DFT results

the (110) α-iron surface (9.9 Å thick) was studied in r²SCAN, where its net moment equals 2.7 μB/atom.
Within LDA, AgP2VSe6 (C2, monoclinic) is found to have a net moment of 0.2 μB/atom. In the lab, it shows a saturation moment per atom of 0.15 μB (isothermal magnetization).
Within PBE, a (110) slab of CoFe (around 10 angstroms thick, outermost iron swapped out for silver) is found to have a net moment of 1.6 μB/atom.
Cs3VCr2F12 (Amm2) was studied in HSE03, where its net moment equals 0.4 μB/atom.
Within WC, L10 NiFe is found to have a net moment of 1.6 μB/atom. In experiments on Fe0.5Ni0.5 (alloy, Fm-3m), the saturation moment per atom is 1.56 μB (single crystal, 300 K, disordered, volume magnetization).
A sheet of FeNi3S4 was studied in r²SCAN (remark: doubtful), where its net moment equals 0.0 μB/atom.
the (111) L12 TiCo3 surface (8.2 Å thick) was studied in PBEsol, where its net moment equals 0.7 μB/atom.
Within LDA, a sheet of Ni2Cl3Br (C2/m) (2 layers) is found to have a net moment of 0.7 μB/atom.
the (001) MgMnGe surface (P4/nmm, tetragonal) (19.3 Å thick) was studied in r²SCAN, where its net moment equals 0.9 μB/atom.
Within r²SCAN, FePtAs (P-62m, hexagonal) is found to have a net moment of 1.0 μB/atom.
The (100) surface of Pd3Fe (Pmmn) (8.9 Å film) was studied in PBE, where its net moment equals 1.0 μB/atom.
Within PBE, the (100) surface of Ni3Fe (Pmmn) (4.1 Å film) is found to have a net moment of 1.2 μB/atom.
Within PBE+D3(BJ), Hf2VSe6 (C2/m, monoclinic) is found to have a net moment of 0.1 μB/atom.
The (11-20) surface of O3-type NaCrS2 (R-3m) (5.3 Å film) was studied in r²SCAN+rVV10, where its net moment equals 0.6 μB/atom.
CrTaO4 (chromium tantalate) (Cmmm, orthorhombic) was studied in PBE, where its net moment equals 0.5 μB/atom.
Within PBE, VPd3Ni2Si2Ge (Pm, monoclinic) is found to have a net moment of 0.2 μB/atom.
Within revPBE, Pr (Fm-3m) is found to have a net moment of 1.9 μB/atom.
A (100) slab of NiCu (slab thickness ca. 8 Å, Miller indices {111} in the underlying cubic lattice, Pd substitution at the outermost Cu positions) was studied in PBEsol (remark: doubtful), where its net moment equals 0.3 μB/atom.
Within PBEsol, a (100) film of WMoGe2Si2 (about 8 Å thick (on the ordered crystal's own axes), with V for the outermost Ge) is found to have a net moment of 0.1 μB/atom.
CoNiIn2 (P4/mmm, tetragonal) was studied in r²SCAN, where its net moment equals 0.3 μB/atom.
Co2TiSnO6 (R3, rhombohedral) was studied in LDA, where its net moment equals 0.6 μB/atom.
Fe2TaVO8 (Amm2) was studied in PBE+U, where its net moment equals 0.8 μB/atom.
Within PBE, the (110) surface of MnCo2Pd (P4mm) (5.8 Å film) is found to have a net moment of 2.0 μB/atom.
the (001) CoPt surface (C2/m, monoclinic) (8.8 Å thick) was studied in PBEsol, where its net moment equals 1.2 μB/atom.